{"compound": "rhombohedral Rb₄Bi₅Te₁₀", "space_group": "R3̄m", "system": "(0001) surface plane", "method": "r²SCAN", "surface energy per unit area [J/m2]": 0.11}
{"compound": "trigonal LuSnSbO₆", "space_group": "P312", "method": "r²SCAN", "ρ_calc [g/cc]": 7.43, "energy of cohesion [eV per atom]": 5.35}
{"compound": "monoclinic LaYAl₂O₆", "space_group": "P2₁/c", "method": "r²SCAN", "magnetic moment [μB/atom]": 0.00}
{"compound": "tetragonal Th₂PaSbO₅", "space_group": "P4/nmm", "method": "r2SCAN+rVV10", "cell volume per atom [Å3/atom]": 16.3}
{"compound": "0.8 µm of GeSi, doped to 1e16 cm⁻³", "method": "VASP (PBE)", "VBR [V]": 18.6, "electron drift velocity at breakdown [10⁷ cm/s]": 0.868, "electric field for a hole ionisation coefficient of 10⁴ cm⁻¹ [MV/cm]": 0.227}
{"compound": "cubic ZrCu₂Zn", "space_group": "Fm3̄m", "system": "(110) surface plane", "method": "GGA-PBE", "E_vac − EF [eV]": 4.00}
{"compound": "PON", "space_group": "C2/c", "method": "r²SCAN", "cell volume per atom [Å3/atom]": 10.3}
{"compound": "CuPt7O16", "space_group": "P-1", "method": "r²SCAN", "maximum atomic magnetic moment μ_max [Bohr magnetons]": 0.85, "magnetization [T]": 0.13, "magnitude of the spin polarization at the Fermi level [%]": 58, "energy gain of the FM state over the most stable alternative spin configuration [meV per magnetic atom]": 26}
{"compound": "tetragonal CaLa₄N₄H", "space_group": "I4/m", "system": "(001) surface plane", "method": "r2SCAN+rVV10", "surface energy per unit area [J/m2]": 0.84}
{"compound": "monoclinic Na₃LuBr₆", "space_group": "C2", "method": "r2SCAN with spin-orbit coupling, ΔSCF scaled to measurement", "E_abs(Bi³⁺, A band) [eV]": 3.30}
{"compound": "cubic LaNi₄Cd", "space_group": "F4̄3m", "method": "r²SCAN", "magnetic moment [μB/atom]": 0.13}
{"compound": "monoclinic Ca₃La₈N₉H₂", "space_group": "C2/m", "method": "r2SCAN+rVV10", "formation energy per atom [eV per atom]": -1.37}
{"compound": "3R-Lu₂CCl₂", "method": "HSE", "theoretical VBM–CBM gap [eV]": 1.70}
{"compound": "monoclinic BaSeS", "space_group": "Cc", "method": "r²SCAN", "formation energy per atom [eV per atom]": -1.63}
{"compound": "hexagonal SrCuSb", "space_group": "P6₃/mmc", "system": "(101̄3) surface plane", "method": "r²SCAN", "surface energy per unit area [J/m2]": 0.83}
{"compound": "HfO2: the (−111) surface of monoclinic HfO2 with 1 N, 1 O and 2 H added, structure 15a28f", "method": "Our DFT code (PBEsol)", "energy difference ΔE with respect to the starting configuration [eV]": 0.22}
{"compound": "La5Si3", "space_group": "I4/mcm", "method": "GGA-PBE", "cell volume per atom [Å3/atom]": 27.9, "experiment": "volume = 28.05 Å³/atom (diffraction)"}
{"compound": "BaLa2Au3Si3", "space_group": "P-6m2", "system": "(0001) surface", "method": "GGA-PBE", "surface energy per unit area [J/m2]": 0.75}
{"compound": "Si3As2", "space_group": "C2/m", "method": "r²SCAN", "formation energy per atom [eV per atom]": -0.06}
{"compound": "cubic RhPdCuSn", "space_group": "F4̄3m", "method": "r²SCAN", "ρ_calc [g/cc]": 10.87, "signed distance to the hull of all other phases (positive above) [meV per atom]": 22, "energy of cohesion [eV per atom]": 4.53, "density of states at the Fermi level [per eV per atom]": 0.58}
{"compound": "SiC: 4H-SiC with 1 B, 2 C and 1 O added, and 1 Si removed, in charge state −1, structure a1e57e", "method": "Our DFT code (PBEsol)", "energy difference ΔE with respect to the starting configuration [eV]": -2.24}
{"compound": "monoclinic Cs₂Cu₄O₃", "space_group": "C2/m", "method": "r2SCAN+rVV10", "cell volume per atom [Å3/atom]": 21.9}
{"compound": "RbLaPt4", "space_group": "F-43m", "system": "(111) surface", "method": "r2SCAN+rVV10", "surface energy per unit area [J/m2]": 1.13}
{"compound": "rhombohedral Mg₂Cu₃Ga", "space_group": "R3̄m", "method": "r²SCAN", "magnetic moment [μB/atom]": 0.00}
{"compound": "LiAgO2", "space_group": "P4/mbm", "method": "r²SCAN", "formation energy per atom [eV per atom]": -0.81}
{"compound": "Be3Ga7AlI16", "space_group": "P1", "method": "r2SCAN+rVV10", "average electron effective mass [m₀]": 0.71}
{"compound": "monoclinic ZnW₂S₇", "space_group": "C2", "method": "HSE", "theoretical direct gap Eg^dir [eV]": 2.19}
{"compound": "tetragonal PtSi₃₉", "space_group": "I4̄", "method": "r²SCAN", "shear modulus of elasticity [GPa]": 49, "Young's modulus E [GPa]": 125}
{"compound": "WS₂ grown at 700 °C (anion share 0.1) with Ta at a doping level of 10^18.7 cm⁻³", "method": "VASP (PBEsol with hybrid band edges)", "remark": "in holes, at the solubility limit", "log10 doping limit (cm⁻³)": 19.70}
{"compound": "Ru: the Ru(0001) surface with 3 N and 3 H added, and 1 Ru removed, structure c7ea86", "method": "r²SCAN", "energy difference ΔE with respect to the starting configuration [eV]": -0.27}
{"compound": "NaYCdF6", "space_group": "P3", "method": "r2SCAN+rVV10", "electron DOS mass [m₀]": 0.59, "effective electron mass mn* in the direction of lowest mass [m₀]": 0.54, "m*e along the heaviest axis [m₀]": 0.63, "energy separation to the next conduction band at the CBM [eV]": 3.19, "valence-band DOS effective mass [m₀]": 20.70, "smallest principal effective mass of holes [m₀]": 5.28}
{"compound": "K2SnO3", "space_group": "Pnma", "system": "(011) surface", "method": "r²SCAN", "ionization energy [eV]": 3.67}